Calculated properties

formula, space group, case, method, index of refraction n at a wavelength of 589 nm accounting for electron-hole attraction, observed
monoclinic Ga2InN4Sc, C2/m, -, HSE06+BSE, 3.012, -
orthorhombic Ca2O4Sn, Pbam, (001) in-plane biaxial strain of +1.5%, HSE06+BSE, 2.025, -
orthorhombic Al2BiLaO6, Imm2, -1.5% axial strain in the [100] direction, HSE06+BSE, 2.353, -
rhombohedral CsInO2, R3m, -, HSE06+BSE, 2.191, -
CaMg2S3, Immm, -, HSE06+BSE, 2.433, -
orthorhombic GeMgO3, Cmcm, in the MgSiO3 lattice, HSE06+BSE, 1.863, "unstrained GeMgO3 (phase not stated): refractive index = 1.759 (at 589 nm, greatest principal value)"
tetragonal O4SnZr, I41md, -, G0W0+BSE, 2.055, -
CuAu-ordered AlGaN2, -, under an applied pressure of 6 GPa, HSE06+BSE, 2.319, -
α-Ga2O3, -, (10-10) in-plane biaxial strain of -3.6%, HSE06+BSE, 2.059, "Ga2O3 (R-3c): refractive index = 2.01 (film, 269 nm, at 633 nm, spectroscopic ellipsometry)"
Sr3LaY3O9, R3, -, HSE06+BSE, 2.020, -
zinc-blende AlP, F-43m, -, HSE06+BSE, 3.142, refractive index = 3.03 (near the band-gap wavelength)
hexagonal Mg2S3Zn, P63/mcm, in the Mg2ZnSe3 lattice, HSE06+BSE, 2.654, -
monoclinic AlGaO8Sb2, P2, (001) in-plane biaxial strain of -1%, HSE06+BSE, 2.024, -
γ-O2Te, -, -3.6% axial strain in the [100] direction, HSE06+BSE, 2.444, unstrained O2Te (P41212): refractive index = 2.27 (at 633 nm)
LiZnSeCl, R3m, -, HSE06+BSE, 2.372, -
alpha-NaAlO2, R-3m, -, G0W0+BSE, 1.738, NaAlO2 (Pna21): refractive index = 1.566 (at 589 nm)
hexagonal OSr, P63/mmc, -, HSE06+BSE, 1.986, "OSr (rock-salt, Fm-3m): refractive index = 1.88 (at 535 nm)"
4H-CSi, -, under an applied pressure of 5 GPa, G0W0+BSE, 2.590, "CSi (4H, P63mc) at ambient pressure: refractive index = 2.7"
TlK2InCl4, P2/m, -, HSE06+BSE, 2.125, -
trigonal CaO3Sr2, P-3m1, (0001) in-plane biaxial strain of -1%, G0W0+BSE, 1.960, -
SrCa2Te3, P-3m1, -, HSE06+BSE, 2.828, -
Ge3N4, I-43d, -, HSE06+BSE, 2.317, Ge3N4 (Fd-3m): refractive index = 2.4 (Brillouin scattering combined with laser ultrasonics)
orthorhombic Br3CsK2, Immm, under an applied pressure of 6 GPa, G0W0+BSE, 1.775, -
Ca3SeTe2, P-3m1, -, HSE06+BSE, 2.804, -
GaAl3N4, P3m1, +1.2% uniaxial strain along [0001], HSE06+BSE, 2.237, -
trigonal Al2InP3, P3m1, -, HSE06+BSE, 3.302, -
tetragonal BeS, P42/mnm, (001) in-plane biaxial strain of +4.5%, HSE06+BSE, 2.396, -
Ga2CO, I-42d, on the lattice of Al2CO, HSE06+BSE, 2.523, -
monoclinic BeBr3Cs, C2/m, -, HSE06+BSE, 1.872, -
Ni2In-type SrF2, P63/mmc, -, HSE06+BSE, 1.642, SrF2 (Fm-3m): refractive index = 1.459 (at 300 nm)
rhombohedral CN2Zn, R-3m, -, G0W0+BSE, 2.155, -
tetragonal MgS, P42/mnm, -, HSE06+BSE, 2.235, "MgS (halite structure, Fm-3m): refractive index = 2.27 (at 589 nm)"